Computed values

[evGW@r2SCAN] Sr3MgO4 (space group Pm-3m): computed energy band gap = 4.66 eV
[DFT (LDA)] Sr2HfPtO6 (space group C2/m), at 10 GPa: computed energy band gap = 1.83 eV
[HSE06+D3(BJ)] C8H12O4 (space group P-1), at 4 GPa: computed energy band gap = 4.90 eV
[LDA (VWN)] NbPtSSe3 (space group P3m1): computed energy band gap = 0.00 eV
[vdW-DF2] MoRu3NiSi7 (space group Pmm2): computed energy band gap = 0.00 eV
[DFT-r2SCAN] Zn2Sn2As3P (space group C2): computed energy band gap = 0.53 eV
[HSE06+D3] RhTeCl (space group C2/m), +2.4% shear strain between [001] and [010]: computed energy band gap = 1.73 eV [experiment: unstrained RhTeCl (C2/m): band gap = 0.7 eV (295 K, transmission EELS excitation onset)]
[HSEsol] C4H2N2O4 (space group P21/c): computed energy band gap = 3.76 eV
[AM05] TlMnF3 (space group Pm-3m), +1% uniaxial strain along [001]: computed energy band gap = 1.84 eV
[DFT-HSE06] BaCaSnBiO6 (space group F-43m), at 6 GPa: computed energy band gap = 0.00 eV
[SCAN] BaCaAl4O8 (space group Pm): computed energy band gap = 4.72 eV
[vdW-DF2] SrPb2Te3 (space group P-3m1): computed energy band gap = 1.29 eV
[MS-PBEl] LaPdMnGe2 (space group I-4m2), spins up-up-down: computed energy band gap = 0.00 eV
[DFT-r2SCAN] RhRu6Pt (space group P-6m2), on the lattice of RhCo6Pt: computed energy band gap = 0.00 eV
[r2SCAN+D3(BJ)] Ga2Se2Te (space group I41md), +0.75% biaxial strain in the (001) plane: computed energy band gap = 2.16 eV
[HSE06+D3] C4H4N8O2 (space group P21/c), +2.4% uniaxial strain along [001]: computed energy band gap = 3.54 eV
[r2SCAN+rVV10] NiAg6 (space group I4/mmm): computed energy band gap = 0.00 eV
[rVV10] In2PbCl2Br2 (space group C2/m), +2.4% biaxial strain in the (001) plane: computed energy band gap = 1.68 eV
[HSE06+D3(BJ)] TiSe3 (space group Cmcm), -1.2% biaxial strain in the (010) plane (remark: doubtful): computed energy band gap = 0.30 eV
[GW (G0W0 from r2SCAN)] CdGaSbSe (space group R3m): computed energy band gap = 1.01 eV
[TM] SnSe (space group I4/mmm): computed energy band gap = 0.00 eV [experiment: SnSe (layered orthorhombic, Pnma): band gap = 0.86 eV (298 K)]
[HSEsol] Cr3Co (space group Pm-3n), +1.6% uniaxial strain along [001], other dimensions held: computed energy band gap = 0.00 eV
[DFT-r2SCAN] ZnGeSe3 (space group R-3): computed energy band gap = 0.23 eV
[r2SCAN+rVV10] Fe3PbTe2 (space group P63/mmc): computed energy band gap = 0.00 eV